DFT results

| formula | symmetry | case | functional | atomic volume [Å^3/atom] | measured |
|---|---|---|---|---|---|
| Ba2ZrSnO6 | P4/mmm | +3% uniaxial deformation along [001] | rigid-ion Morse (force field) | 15 | - |
| In6Ga2Te7S | Amm2 | at 1 GPa | TPSS | 29 | - |
| Ti3CN2 | Immm | +2.4% biaxial strain in the (010) plane | r2SCAN | 10 | - |
| WC-type NbN | P-6m2 | - | RPBE | 11 | volume = 10.44 Å³/atom (diffraction) |
| InGaSb2 | Cm | Cm order | MACE-MPA-0 (machine-learned potential) | 33 | - |
| CsHSO4 | P2_1/c | -0.8% uniaxial deformation along [100] | PBEsol | 16 | unstrained CsHSO4 (P21/c): volume = 16.35 Å³/atom (diffraction) |
| KNCO | R3m | - | LDA | 18 | - |
| ordered BiIn0.5Ga0.5O3 | P-6m2 | - | PBEsol | 14 | - |